First-principles data

monoclinic HgNi₁₅TiSi₇O₃₂ (space group Cm, No. 8) by r2SCAN+U → volume per atom 9.7 Å^3/atom
tetragonal NaSnN (space group P4/nmm, No. 129) by r2SCAN → volume per atom 19.7 Å^3/atom [experiment: NaSnN (P63mc): volume = 17.44 Å³/atom (220 K, diffraction)]
monoclinic LiCdSiO₃(OH) (space group P2₁, No. 4) by r2SCAN+D4 → volume per atom 11.1 Å^3/atom
tetragonal NaYIr₄Si₄ (space group P4/mmm, No. 123) by r2SCAN → volume per atom 16.4 Å^3/atom
orthorhombic La₃Ge₅ (space group Cmcm, No. 63) by r2SCAN → volume per atom 23.9 Å^3/atom
trigonal Sr₇ZnIr₁₆O₄₈ (space group P31m, No. 157) by r2SCAN → volume per atom 14.0 Å^3/atom
orthorhombic NaBiTiO₄ (space group Pca2₁, No. 29) by r2SCAN+rVV10 → volume per atom 13.1 Å^3/atom
hexagonal Sr₃GaN₃ (space group P6₃/m, No. 176) by r2SCAN → volume per atom 19.2 Å^3/atom [experiment: volume = 19.25 Å³/atom (235 K, diffraction)]
tetragonal ZnGa₂GeP₄ (space group I4̄2m, No. 121) by r2SCAN → volume per atom 20.1 Å^3/atom
L21 Fe₂VAl by r2SCAN → volume per atom 11.3 Å^3/atom
monoclinic Cu₃AsSe₂S₂ (space group C2, No. 5) by r2SCAN → volume per atom 19.7 Å^3/atom
orthorhombic BaRu₂SiC (space group Cmcm, No. 63) by PBEsol → volume per atom 16.7 Å^3/atom